Calculated properties

MoWN2 [P3m1, #156] by PET-MAD-S 1.6 (machine-learned potential) => Hill-averaged shear modulus GH 65.13 GPa, E_Hill 179.3 GPa, C11 311.9 GPa, C12 124.7 GPa, C13 258.9 GPa, C33 544.0 GPa
TaVN2 [P321] by PET-OMAD-S (machine-learned potential) => C44 186.5 GPa, Γ-point frequency of the computational cell's topmost phonon branch 776.4 cm-1
MgCaSi [Pnma, #62] by GGA-PBEsol => mean atomic volume 22 Å³/atom [expt.: volume = 22.93 Å³/atom (296 K, diffraction)]
CsKSn4Cl10 [I422] by GGA-PBEsol (remark: doubtful: it includes the strain energy of another functional's geometry) => formation enthalpy -1.3 eV/atom
(010)-oriented Al2GaN3 surface [Imm2, #44], 18.7 Å thick by HSE06@PBE => calculated direct band gap 3.889 eV [expt.: Al2GaN3 (alloy, P63mc): band gap = 4.87 eV (film, optical transmittance and reflectance)]
(110)-oriented NiCs2O2 surface [I4/mmm, #139], 12.3 Å thick by GGA-PBEsol => EA 2.7 eV
(010)-oriented In2Sc2YN5 surface [Imm2, #44], 4.6 Å thick by r2SCAN+rVV10 => ionization energy 4.0 eV
Ga5Al3Se8 [P3m1], neutral Se vacancy (site 6 of 8), 48-atom cell by PBE+D3(BJ) => average displacement of first-nearest-neighbor atoms away from the defect site -0.378 Å, maximum host-atom displacement 0.381 Å